DFT results

AgAlO2 (silver aluminate) (P6_3/mmc) by MACE-MPA-0 (machine-learned potential) → volume 12 Å³ per atom [observed: volume = 11.09 Å³/atom (diffraction)]
SrCaAgMg (Pm), 1/1 superlattice by r²SCAN+D3(BJ) → volume 32 Å³ per atom
Hf2Zr2C2SeS (P3m1), 2/2 superlattice by HSE06 → volume 16 Å³ per atom
Ti2MgZnGa2 (P-6m2), 1/1 superlattice by HSE06 → volume 16 Å³ per atom
columbite titanium dioxide by r2SCAN → volume 10 Å³ per atom [observed: TiO2 (P42/mnm): volume = 10.40 Å³/atom (diffraction)]
RuPSe (P2_1/c) by HSE06 → volume 16 Å³ per atom
TiWCoAg (Pm) by r2SCAN → volume 15 Å³ per atom
SrLaCo (Cmcm) by r²SCAN+rVV10 → volume 33 Å³ per atom
TaNbPd (P4/mbm), 1 + 1 superlattice by SevenNet-l3i5 (machine-learned potential) → volume 18 Å³ per atom
CdSSe2 (C2/m) by SevenNet-0 (machine-learned potential) → volume 24 Å³ per atom
KHSO3 (P-1) by r2SCAN → volume 13 Å³ per atom
Mg2Zn2S2SeTe (Pmm2), 1/1 superlattice by MS0 → volume 24 Å³ per atom
Cr4BC (P4/mbm), 2/2 superlattice by SevenNet-0 (machine-learned potential) → volume 9 Å³ per atom
Ca2MoWO8 (I-4), 1/1 superlattice by PET-OMat-S (machine-learned potential) → volume 14 Å³ per atom
VFe2NiPt (P2/c), 2/2 superlattice by PBEsol (remark: doubtful) → volume 12 Å³ per atom
orthorhombic chromium monoboride by r2SCAN → volume 8 Å³ per atom [observed: volume = 8.50 Å³/atom (diffraction)]